{"formula": "GaSbI", "sg": "P-3m1", "case": "lattice parameters set to GaBiI values", "xc": "PBE+D3(BJ)", "avg. NN distance rNN [Å]": 2.957, "average nearest-neighbor distance at the 9-coordinate Sb site [Å]": 3.222}
{"formula": "Zr4SiC", "sg": "Imma", "case": "+1.6% (001) biaxial strain, out-of-plane dimension fixed", "xc": "DFT-PBE", "calculated Eg [eV]": 0.00}
{"formula": "ordered PtNiGa1.5Al1.5", "sg": "Pm", "xc": "SevenNet-l3i5 (machine-learned potential)", "V/N [A^3/atom]": 15.3}
{"formula": "ordered CdHf0.5Ti0.5O3", "sg": "R3", "case": "under biaxial strain of -1% in the (0001) plane", "xc": "PET-OMat-S (machine-learned potential)", "V/N [A^3/atom]": 12.2}
{"formula": "Cu3In2AlO6", "sg": "C2/m", "xc": "SevenNet-0 (machine-learned potential)", "V/N [A^3/atom]": 12.9}
{"formula": "Zr3CN2", "sg": "Immm", "xc": "PET-OMat-S (machine-learned potential)", "V/N [A^3/atom]": 12.4}
{"formula": "ZnSnCl6", "case": "two-dimensional crystal", "xc": "DFT-PBEsol", "electron affinity (EA) [eV]": 4.77}
{"formula": "rock-salt VN", "sg": "Fm-3m", "case": "on the lattice of TiN", "xc": "revPBE", "remark": "doubtful: the cell's symmetry or starting geometry may have kept it from a lower structure", "density of states N(E) averaged over approximately EF ± 0.2 eV [states/eV per atom]": 1.017, "average Fermi velocity [10⁵ m/s]": 3.768, "VRH shear modulus G [GPa]": 114.7, "modulus of elasticity (Hill average) [GPa]": 287.9, "elastic stiffness constant C11 [GPa]": 349.6, "elastic stiffness constant C12 [GPa]": 119.8, "measured": "VN (Fm-3m): C11 = 533 GPa (film, line-focus acoustic microscopy), C12 = 135 GPa (film, line-focus acoustic microscopy); unstrained VN (NaCl type, Fm-3m): shear modulus = 142 GPa, Young's modulus = 357 GPa"}
{"formula": "ordered Hf0.5Zr0.5S2", "case": "two-dimensional crystal, uniaxially strained in-plane by +1%, normal to a shortest lattice vector", "xc": "DFT-PBE", "calculated lowest direct band-gap energy E_dir [eV]": 1.222}
{"formula": "TiGeO4", "sg": "Cmmm", "case": "lattice parameters set to SnGeO4 values", "xc": "DFT-PBEsol", "calculated Eg [eV]": 0.66}
{"formula": "SrRuO3", "sg": "P4/mmm", "xc": "DFT-PBE", "lattice parameter a [Å]": 3.994, "unit cell dimension c [Å]": 3.915, "theoretical density [g cm⁻³]": 6.293, "avg. NN distance rNN [Å]": 2.141, "measured": "SrRuO3 (orthorhombic, Pnma): density = 6.484 g/cm³"}
{"formula": "InBPAs", "sg": "R3m", "xc": "DFT-r2SCAN", "formation energy [eV/atom]": -0.02}